Computed values

* C4H12Br4CuN2 [C2/c], at a pressure of 9 GPa: LDA max. atomic spin moment ms 0.386 μ_B
* Rh2SiAs [Pmc21]: PBEsol mean density of states in a window of roughly ±0.2 eV centred on EF 0.182 states/eV per atom
* Ba2BiVN4 [P4mm], at 8 GPa: PBEsol V/N 16.3 Å3/atom
* AuBa [Pnma], uniaxial strain ∥ [010]: -0.75%: r2SCAN mean density of states in a window of roughly ±0.2 eV centred on EF 0.632 states/eV per atom, E_strained − E_unstrained 0.098 meV atom⁻¹, applied uniaxial stress (σ > 0 for tension) -0.164 GPa
* ordered Zr1.5Ti0.5CSn [P3m1]: r2SCAN mean density of states in a window of roughly ±0.2 eV centred on EF 0.414 states/eV per atom, Voigt–Reuss–Hill shear modulus 89.28 GPa, E_Hill 220.0 GPa, second-order elastic constant C11 246.2 GPa, second-order elastic constant C12 63.33 GPa, second-order elastic constant C13 90.27 GPa
* ordered Mg0.2Hg0.8S0.4Se0.6 [R3m], (0001) in-plane biaxial strain of -2.25%: SevenNet-0 (machine-learned potential) V/N 27.8 Å3/atom
* Ga2B2N3Sb [P3m1]: rev-vdW-DF2 enthalpy of formation -0.04 eV per atom
* Fe2ZrYCGe2 [Cm]: PET-OMat-S (machine-learned potential) Voigt–Reuss–Hill shear modulus 72.74 GPa, E_Hill 185.0 GPa, ν_VRH 0.272, polycrystalline longitudinal sound velocity 5.760 km s⁻¹, S-wave velocity of the polycrystalline material 3.225 km s⁻¹, Debye characteristic temperature from elastic data 431.1 K
* aluminium oxychloride, nanosheet: BLYP valence band maximum below the vacuum level 7.63 eV
* Np2S5 [P42/nmc]: rVV10 (remark: doubtful: the k-mesh, or the interpolation on it, may be too coarse) total magnetic moment per atom 0.86 μB per atom
* Sc4AuAg2Cd [R-3m], +3% uniaxial strain along [0001]: LDA (VWN) mean density of states in a window of roughly ±0.2 eV centred on EF 0.957 states/eV per atom
* Ru9ScY2 [R-3m]: PBEsol total magnetic moment per atom 0.02 μB per atom
* Sc4WMn5 [P4/mmm]: PET-OMat-S (machine-learned potential) second-order elastic constant C44 63.39 GPa, ν_VRH 0.228, polycrystalline longitudinal sound velocity 4.550 km s⁻¹, S-wave velocity of the polycrystalline material 2.701 km s⁻¹, Debye characteristic temperature from elastic data 358.0 K
* ordered BeSn0.5Si0.5P0.5As1.5 [P1]: HSE06 volumetric mass density 4.415 g/cm^3, mean nearest-neighbor separation 2.259 Å, a 5.404 Å, lattice parameter b 5.405 Å, unit-cell parameter c 6.622 Å, mean distance between the silicon site and the 4 closest atoms 2.349 Å
* lanthanum diarsenide [Cmmm]: r2SCAN-L mean density of states in a window of roughly ±0.2 eV centred on EF 0.337 states/eV per atom
* La2Ni4CuSi3 [P-4m2]: MS1 mean density of states in a window of roughly ±0.2 eV centred on EF 0.687 states/eV per atom
* Al4Pt3Ru [P4/mmm]: LDA (VWN) mean density of states in a window of roughly ±0.2 eV centred on EF 0.286 states/eV per atom
* Au7Mo [P-6m2]: PET-OMat-S (machine-learned potential) second-order elastic constant C44 38.20 GPa, ν_VRH 0.402, polycrystalline longitudinal sound velocity 3.172 km s⁻¹, S-wave velocity of the polycrystalline material 1.284 km s⁻¹, Debye characteristic temperature from elastic data 165.8 K
* MoTi2Ge6 [C222], in the V2MoGe6 lattice: HSE06 mean density of states in a window of roughly ±0.2 eV centred on EF 0.229 states/eV per atom
* Co2NbMoSi4 [P-4m2]: SevenNet-0 (machine-learned potential) V/N 13.1 Å3/atom
* BiScS3 [R3c]: PBEsol electron band mass 0.70 m_0
* Ni3TaSi2 [C2/m]: r2SCAN V/N 12.3 Å3/atom
* C2H6Cl5TaTe [Cmc21], at 2 GPa: r2SCAN+D3(BJ) a 7.829 Å, lattice parameter b 11.53 Å, unit-cell parameter c 10.35 Å, volumetric mass density 3.668 g/cm^3, mean nearest-neighbor separation 1.646 Å, minimum distance from H to its nearest neighbors 1.084 Å; vs measured: C2H6Cl5TaTe (Cmc21): a = 8.023 Å (single crystal, 100 K, single-crystal X-ray diffraction, on the paper's own axes)
* indium(III) oxide [C2/m]: BLYP+D3(BJ) calculated band gap 0.59 eV; vs measured: In2O3 (Ia-3): band gap = 2.62 eV (single crystal, indirect forbidden, optical absorption)